Computed values

- bcc Sn: PBE V/N 27.4 Å³ per atom; vs experiment: Sn (I41/amd): volume 27.06 Å³/atom (298 K, diffraction)
- In$_2$GaAlAsP$_3$ (space group Cm, #8): PET-OMAD-S (machine-learned potential) V/N 23.3 Å³ per atom
- Hf$_2$Sn$_2$SeS$_7$ (space group P1, #1): PBEsol V/N 20.2 Å³ per atom
- Si$_3$GeO$_8$ (space group P3m1, #156): LDA V/N 17.6 Å³ per atom
- Sr$_2$HfTiO$_6$ (space group I4/m, #87): PBE V/N 13.1 Å³ per atom
- t-ZrO$_2$: rigid-ion Morse (force field) (remark: doubtful) V/N 11.0 Å³ per atom; vs experiment: volume 11.13 Å³/atom (diffraction)
- defect chalcopyrite ZnGa$_2$Se$_4$ (space group I-4, #82): PBE V/N 25.0 Å³ per atom
- Ti$_3$Co$_3$GeSi$_2$ (space group P-62m, #189): PET-OMat-S (machine-learned potential) V/N 13.3 Å³ per atom
- CsRbNi$_2$Cl$_6$ (space group P-6m2, #187): r2SCAN V/N 26.0 Å³ per atom
- zinc-blende SiGe: PET-OMat-S (machine-learned potential) V/N 22.0 Å³ per atom
- Al$_5$As$_3$Sb$_2$ (space group Cm, #8): PBEsol+D3(BJ) V/N 25.0 Å³ per atom
- Cd$_2$MgHgS$_2$Te$_2$ (space group Cm, #8): r2SCAN V/N 29.6 Å³ per atom
- RuIr$_2$NiSi$_8$ (space group P2/m, #10): PBE V/N 15.0 Å³ per atom
- Fe$_2$SSe (space group P4mm, #99): rev-vdW-DF2 V/N 17.0 Å³ per atom
- Zn$_3$SO$_2$ (space group Cmc2$_1$, #36): MACE-MPA-0 (machine-learned potential) V/N 14.5 Å³ per atom
- β-InSe: PBE+D3(BJ) V/N 29.5 Å³ per atom
- BiSb$_3$Se$_3$Te$_3$ (space group Cm, #8): PET-OMat-S (machine-learned potential) V/N 33.4 Å³ per atom
- marcasite FeTe$_2$ (space group Pnnm, #58): SevenNet-l3i5 (machine-learned potential) V/N 21.3 Å³ per atom; vs experiment: volume 21.44 Å³/atom (diffraction)
- Na$_2$BiNbO$_6$ (space group Fm-3m, #225): r2SCAN V/N 13.1 Å³ per atom
- ZnO (space group P42/mnm): PBE V/N 13.0 Å³ per atom; vs experiment: ZnO (P63mc): volume 11.90 Å³/atom (298 K, diffraction)
- CoIrGa$_6$ (space group Pmn2$_1$, #31): revPBE V/N 17.6 Å³ per atom
- MgSiO$_3$ (space group C2/m, #12): MACE-MPA-0 (machine-learned potential) V/N 9.4 Å³ per atom; vs experiment: MgSiO3 (Pbca): volume 10.39 Å³/atom (diffraction)
- Fe$_2$CoNi$_2$ (space group Imm2, #44): EAM (force field) V/N 11.2 Å³ per atom
- hexagonal close-packed Zn: PBE+D3(BJ) V/N 14.3 Å³ per atom; vs experiment: volume 15.21 Å³/atom (diffraction)